1. cubic PtSbSe(001) surface (space group #198), 9.5 Å thick: SOGGA density of states within about 0.2 eV of the Fermi energy 0.354 states/eV per atom
2. tetragonal Ga$_{2}$ZrMg (space group #123), silicon at the gallium position (SiGa), substituted fraction x = 1/16: PET-OMAD-S (machine-learned potential) ΔE$_{sub}$ 0.13 eV
3. tetragonal ordered Ga$_{0.8}$Al$_{0.2}$Sb (space group #82): PET-OMAD-S (machine-learned potential) Hill-averaged shear modulus G$_{H}$ 26.96 GPa, Young's modulus E in the Hill approximation 68.24 GPa, stiffness matrix element C11 78.53 GPa, stiffness matrix element C12 30.28 GPa, stiffness matrix element C13 36.63 GPa, stiffness matrix element C33 72.48 GPa
4. tetragonal Ga$_{2}$Pd$_{9}$Ta (space group #123), neutral palladium antisite on the gallium site (PdGa), 48-atom simulation cell: GGA-PBEsol density of states within about 0.4 eV of the Fermi energy 0.605 states/eV per atom
5. rhombohedral SnAl$_{20}$Pt$_{28}$La$_{7}$ (space group #148): r²SCAN density of states within about 0.4 eV of the Fermi energy 0.272 states/eV per atom
6. YSc5N6 (space group P4/mmm), neutral Y-on-Sc antisite (site 3 of 3), 48-atom cell, from the pure elements: vdW-DF3-opt1 (remark: doubtful: it includes the strain energy of another functional's geometry) formation enthalpy 0.68 eV
7. monoclinic B$_{2}$S$_{2}$O$_{9}$ (space group #5), two-dimensional (2D) nanosheet, number of layers: 2: SOGGA VBM depth below vacuum 9.47 eV
8. orthorhombic CdMgCs$_{2}$SbAs (space group #24): r²SCAN harmonic mean of the directional hole effective masses 0.483 mₑ, Hill-averaged shear modulus G$_{H}$ 12.74 GPa, Young's modulus E in the Hill approximation 31.44 GPa, formation energy referenced to the P-4m2 phases of Cs$_{2}$MgCdAs$_{2}$ and Cs$_{2}$MgCdSb$_{2}$ 10.31 meV per atom, Poisson's ratio (Hill) 0.234, aggregate compressional wave velocity V$_{P}$ 2.757 km s⁻¹
9. trigonal Al$_{5}$GaN$_{6}$ (space group #156), neutral aluminum antisite on the gallium site (AlGa), 48 atoms per supercell, pure elements as reference: DFT-LDA (remark: doubtful: it includes the strain energy of another functional's geometry) formation enthalpy -1.88 eV
10. rhombohedral Zn$_{2}$AuY$_{4}$Mg (space group #166), neutral yttrium antisite on the magnesium site (YMg), 32 atoms per supercell, pure elements as reference: r²SCAN formation enthalpy 1.25 eV
11. hexagonal MoW$_{3}$Se$_{4}$Te$_{4}$ (space group #187), neutral selenium monovacancy (VSe) (next to 3 Mo), 48-atom simulation cell: HSE (remark: doubtful: the run may have ended in a false, metastable or unconverged electronic or spin state) calculated energy of the lowest unoccupied state relative to the highest occupied state 0.000 eV, M$_{tot}$ per cell 0.500 μB, highest spin moment of any atom 0.189 μB
12. cubic ZnRu$_{2}$V(110) surface (space group #225), 6.3 Å thick: GGA-PBEsol density of states within about 0.2 eV of the Fermi energy 0.757 states/eV per atom
13. monoclinic Y$_{3}$Ca$_{3}$AsP$_{2}$S$_{3}$ (space group #8): TASK (remark: doubtful) CBM effective mass 0.34 mₑ
14. tetragonal Al$_{2}$Rh$_{3}$Fe(101) surface (space group #123), 11.2 Å thick: HSE WF 4.09 eV
15. tetragonal SnNi$_{4}$Sr$_{2}$Sb$_{3}$ (space group #115), neutral nickel antisite on the antimony site (NiSb) (4-fold site), 30 atoms per supercell, pure elements as reference: r²SCAN formation enthalpy 1.62 eV
16. triclinic Sn$_{2}$In$_{2}$Ag$_{5}$(010) surface (space group #2), 10.1 Å thick: GGA-PBEsol WF 4.12 eV
17. monoclinic Ti$_{3}$Nb$_{2}$C$_{5}$(100) surface (space group #12), 4.4 Å thick: GGA-PBEsol specific surface energy 4.21 J/m2
18. wurtz-stannite CdAg$_{2}$SiS$_{4}$, tellurium at the sulfur position (TeS) (site 1 of 3), Te doping level: 12.5%: HSE calculated largest spacing between adjacent energy levels near the Fermi level 1.526 eV, calculated energy of the lowest unoccupied state relative to the highest occupied state 1.526 eV [observed: undoped CdAg2SiS4 (Pmn21): band gap = 2.56 eV (powder, diffuse reflectance)]
19. SnI$_{2}$O$_{6}$F$_{2}$, phosphorus at the oxygen position (PO) (site 1 of 3) in a sheet, substituted fraction x = 1/18: HISS (remark: doubtful) VBM depth below vacuum 7.59 eV
20. MnFeGa12 (space group Amm2), Si substituting for Ga (next to 1 Fe and 10 Ga), 1 in 24: r2SCAN+SOC (remark: doubtful: it includes the strain energy of another functional's geometry) ΔE$_{sub}$ 0.59 eV
21. Ti13Co2 (space group P-1), neutral Ti vacancy (site 2 of 7), 30-atom cell: r²SCAN density of states within about 0.4 eV of the Fermi energy 1.241 states/eV per atom
22. monoclinic PtSrBaO$_{3}$ (space group #12): MACE-MPA-0 (machine-learned potential) volume per atom 16.9 Å³ per atom
23. trigonal SnCu$_{2}$SrSb$_{2}$ (space group #164), germanium at the antimony position (GeSb), substituted fraction x = 1/8: HSE ΔE$_{sub}$ 0.88 eV
24. monoclinic Al$_{3}$GaN$_{3}$P (space group #8), silicon at the aluminum position (SiAl) (site 3 of 6), substituted fraction x = 1/12: N12 calculated energy of the lowest unoccupied state relative to the highest occupied state 0.000 eV
25. orthorhombic Al$_{6}$CoRh$_{2}$Ru$_{3}$(001) surface (space group #71), 12.5 Å thick: GGA-PBEsol specific surface energy 2.47 J/m2
26. delafossite silver gallium oxide (space group #166): HSE calculated largest spacing between adjacent energy levels near the Fermi level 2.021 eV, calculated energy of the lowest unoccupied state relative to the highest occupied state 2.021 eV [observed: band gap = 2.38 eV (α, delafossite)]
27. SnIrCa, slab cut parallel to the (100) plane, ≈11-Å-thick layer with the outermost Ca substituted by Sr, indices in the ordered crystal's lattice basis: r²SCAN WF 2.97 eV
28. tetragonal CrEuO$_{4}$(100) surface (space group #141), 3.6 Å thick: GGA-PBEsol mean NN distance 1.778 Å, separation of the film's two opposite outermost atomic planes 2.544 Å, shortest interatomic distance 1.642 Å
29. cubic perovskite BaRuO3 (space group Pm-3m): GGA-PBEsol (remark: doubtful) E$_{f}$ -1.83 eV/atom
30. orthorhombic Ga$_{4}$InPAs$_{4}$ (space group #44): PET-MAD-S 1.6 (machine-learned potential) E$_{f}$ -0.43 eV/atom
31. La4PdPtN4 (space group Cmmm): HSE12s calculated VBM–CBM gap 0.43 eV
32. tetragonal Sc$_{4}$SiTe$_{3}$ (space group #139), nickel at the silicon position (NiSi), substituted fraction x = 1/4: MACE-MPA-0 (machine-learned potential) ΔE$_{sub}$ 1.17 eV